According to PET-MAD-S 1.6 (machine-learned potential), AgCaInY [F-43m] has an atomic volume of 26 A^3/atom.

At the PET-OMAD-S (machine-learned potential) level, InAl3AsBi3 [R3m] shows an atomic volume of 31 A^3/atom.

At the PET-MAD-S 1.6 (machine-learned potential) level, CdF6Zr [Fm-3m] shows an atomic volume of 19 A^3/atom.

At the r2SCAN level, CsCl-type CsI shows an atomic volume of 49 A^3/atom. Experiment gives it a volume of 47.62 Å³/atom (diffraction).

At the HSE06 level, Li2BaSrSb2 [P-3m1] shows an atomic volume of 30 A^3/atom.

At the PBEsol level, Ga4GeSiTe2 [I-4] shows an atomic volume of 26 A^3/atom.

At the PBEsol level, B4Co4NbTa [Cmmm] shows an atomic volume of 9 A^3/atom.

At the rigid-ion Morse (force field) level, Mg4O5Zn [Immm] (at 2 GPa) shows an atomic volume of 9 A^3/atom.

At the r2SCAN level, CaPbSe2 [R-3m] shows an atomic volume of 28 A^3/atom.

According to HSE06, CaTe [P6_3/mmc] has an atomic volume of 33 A^3/atom. Experimentally, CaTe (Fm-3m) has a volume of 31.93 Å³/atom (diffraction).

At the MACE-MPA-0 (machine-learned potential) level, Ga3In2P3Se2Te [Pmm2] shows an atomic volume of 26 A^3/atom.

According to r2SCAN+D3(BJ), BrGa2ITe2 [Cm] has an atomic volume of 34 A^3/atom.

According to WC, In2La5N2Y [I4/mmm] has an atomic volume of 26 A^3/atom.

At the r2SCAN level, AuGaSe2 [C2/m] shows an atomic volume of 24 A^3/atom.

At the r2SCAN level, BaN2Zr [I-42d] shows an atomic volume of 19 A^3/atom.

At the PBEsol level, C3TaTiW [Imm2] shows an atomic volume of 10 A^3/atom.

At the PET-OMat-S (machine-learned potential) level, AlC2O6Rb [R-3] shows an atomic volume of 13 A^3/atom.

According to vdW-DF3-opt1, coesite (SiO2) [C2/c] has an atomic volume of 12 A^3/atom. Experiment gives it a volume of 11.45 Å³/atom (diffraction).

At the PET-OMat-S (machine-learned potential) level, SrMnGe [P4/nmm] shows an atomic volume of 24 A^3/atom. As measured, it has a volume of 24.24 Å³/atom (diffraction).

According to r2SCAN, AgKMgTe2 [I-4m2] has an atomic volume of 31 A^3/atom.

According to PET-OMAD-S (machine-learned potential), As3B4InPSb [P1] has an atomic volume of 16 A^3/atom.

According to MACE-MPA-0 (machine-learned potential), AcAlLi2SSe3 [Cm] has an atomic volume of 24 A^3/atom.

According to PBEsol, Mg2O3Zn [I4/mmm] has an atomic volume of 9 A^3/atom.

According to vdW-DF-C09, Ba4Zr3O10 [I4/mmm] has an atomic volume of 16 A^3/atom.

According to MS2, WZr2TiN4 [Pmm2] has an atomic volume of 11 A^3/atom.

According to PBEsol, CuLa2LiO2S2 [P-4m2] (-0.8% biaxial strain in the (100) plane) has an atomic volume of 16 A^3/atom.

At the PBEsol level, Al5PSb4 [I-4] (-2.4% biaxial strain in the (001) plane) shows an atomic volume of 27 A^3/atom.

At the LDA level, MoTa5 [P4/mmm] shows an atomic volume of 17 A^3/atom.

At the rVV10 level, GaInSeTe [P3m1] (-0.5% biaxial strain in the (0001) plane) shows an atomic volume of 31 A^3/atom.

According to SevenNet-l3i5 (machine-learned potential), AgCdCuSiTe4 [I-4] (-1% biaxial strain in the (110) plane) has an atomic volume of 30 A^3/atom.

At the HSE06+D3(BJ) level, ZrTiS4 [P2/m] shows an atomic volume of 20 A^3/atom.

According to PBEsol, AlInP2 [P3m1] (-0.75% uniaxial strain along [0001]) has an atomic volume of 23 A^3/atom.